[DFT-PBEsol] orthorhombic GdScO3: a = 5.717 Å, b = 7.899 Å, c-axis lattice parameter = 5.446 Å; vs experiment: a = 5.745, b = 7.931, c = 5.481 Å (orthorhombic perovskite, Pnma setting, powder X-ray diffraction, on the paper's own axes)
[r²SCAN+DMFT at 600 K with a fixed double counting, paramagnetic] K3Nb2AsSe11 (Cc), on the r2SCAN+rVV10 structure: calculated electronic band gap = 1.80 eV
[DFT (LDA)] monoclinic Rb2CO3 (P21/c): heat of formation = -2.01 eV per atom; vs experiment: formation enthalpy = -1136 kJ/mol (298 K)
[vdW-DF3-opt2] BaCuTeF (P4/nmm): volume per atom = 22.5 Å^3/atom
[r²SCANh] tetragonal Eu2ZnGe2OS6 (P-421m): spin contribution to the Eu magnetic moment = 6.86 μB
[DFT-PBEsol] zinc-blende GaP: a = 5.443 Å; vs experiment: a = 5.45 Å (cubic, 298 K)
[rev-vdW-DF2] marcasite CrSb2: volume per atom = 22.7 Å^3/atom; vs experiment: volume = 22.59 Å³/atom (diffraction)
[DFT-r2SCAN] orthorhombic GdPt (Pnma): binding energy per atom relative to free atoms = 6.12 eV per atom